With PBEsol+SOC, we obtain for a (111)-oriented slab of Ni₆Y₂B (about 9 Å thick (on the ordered crystal's own axes)) a calculated band gap of 0.00 eV. With GGA-PBEsol, we obtain for Zr₄C₂SO [#12] a calculated band gap of 0.00 eV. With HSEsol, we obtain for alpha-vanadium pentoxide a calculated band gap of 3.37 eV. In the lab, it shows an optical gap of 2.47 eV (orthorhombic alpha-V2O5, powder, UV-Vis absorption). Calculations on the (010) surface of CdSnGe2O6 [C2/c] (10.0 Å film) with HSE yield a calculated band gap of 2.38 eV. With r²SCAN+SOC, we obtain for a (11-20)-oriented AlMo₂C surface [#160] (4.5 Å film) a calculated band gap of 0.00 eV. With LDA (VWN), we obtain for a (0001)-oriented slab of Co₄Fe (about 8 Å thick ({111} on the underlying cubic axes), with Pt for the outermost Co) a calculated band gap of 0.00 eV. With r²SCAN, we obtain for a (110)-oriented AlSc₂Y surface [#99] (4.7 Å film) a calculated band gap of 0.00 eV. Calculations on a (110)-oriented PtU₂C₂ surface [#139] (9.8 Å film) with GGA-PBEsol yield a calculated band gap of 0.00 eV. Experimentally, bulk PtU2C2 (tetragonal, I4/mmm) has a band gap of 0 eV (a metal, no gap). Calculations on the (100) surface of Ru3Rh [Imm2] (6.7 Å film) with r²SCAN yield a calculated band gap of 0.00 eV. Calculations on a (100)-oriented Ir₂LaMg₄ surface [#136] (12.6 Å film) with r²SCAN yield a calculated band gap of 0.00 eV. With LDA, we obtain for HfSSe [P21/m] a calculated band gap of 0.18 eV. Calculations on a sheet of BiTe2 [C2/m] (2 layers) with HISS yield a calculated band gap of 1.22 eV. With HISS, we obtain for a (001) film of BaCuSe2 (about 9 Å thick (on the ordered crystal's own axes)) a calculated band gap of 0.00 eV. With mTASK, we obtain for Ag₂MgSiTe₂S₂ [#5] a calculated band gap of 2.62 eV. With GW (G₀W₀@r²SCAN), we obtain for a (001)-oriented thallium chloride surface [#225] (9.5 Å film) a calculated band gap of 4.99 eV. Experiment gives bulk TlCl (CsCl structure, Pm-3m) a band gap of 3.25 eV (4.2 K, indirect, X6+ to R6-). With HSE, we obtain for yttrium(III) selenide [#167] a calculated band gap of 2.89 eV. With HSE, we obtain for Ga₅AgCa₆ [#65] a calculated band gap of 0.00 eV. Calculations on Ga₂CuS₃Br [#1] with GGA-PBEsol (remark: doubtful: it relaxed to a cell whose proportions differ from the given one's by over 8%) yield a calculated band gap of 0.79 eV. With HSE12s, we obtain for the (100) surface of CuZn8 [I4/mmm] (8.0 Å film) a calculated band gap of 0.00 eV. Calculations on MgBa₂SeO₆ [#225] with HSE yield a calculated band gap of 2.89 eV. With SOGGA, we obtain for V₂Nb₂ZrHf₃N₈ [#1] a calculated band gap of 0.00 eV. Calculations on Ni₅Si₂ [#66] with HSE03 yield a calculated band gap of 0.00 eV. With r²SCAN, we obtain for a (001)-oriented slab of diyttrium carbide (about 8 Å thick, with Lu for the outermost Y) a calculated band gap of 0.00 eV. Calculations on a nanosheet of ScSbSe₂Te [#8] (1 layer) with HSE06+D3(BJ) yield a calculated band gap of 1.07 eV. With MS-PBEl, we obtain for a (10-10)-oriented NaGeSb surface [#186] (3.5 Å film) a calculated band gap of 0.67 eV. Calculations on a (10-10)-oriented GaNi₂La surface [#194] (3.6 Å film) with HSEsol yield a calculated band gap of 0.00 eV. Calculations on a (100)-oriented ScTe₄ surface [#124] (12.6 Å film) with HISS+SOC yield a calculated band gap of 0.97 eV. With v2-sregTM, we obtain for a (100)-oriented Al₃CuRu₂ surface [#129] (4.2 Å film) a calculated band gap of 0.00 eV. With HSE, we obtain for a (100)-oriented slab of Sn₃IrLa (about 10 Å thick (on the ordered crystal's own axes), with Cd for the outermost Sn) a calculated band gap of 0.00 eV. With GGA-PBEsol, we obtain for a (110)-oriented Pd₄RuTi₃ surface [#123] (4.5 Å film) a calculated band gap of 0.00 eV. Calculations on a (100)-oriented Zr₂Y₃CaN₆ surface [#12] (7.1 Å film) with HSE yield a calculated band gap of 0.00 eV. With HSE, we obtain for the (010) surface of MgCd2Hg2Te5 [Imm2] (6.9 Å film) a calculated band gap of 1.81 eV.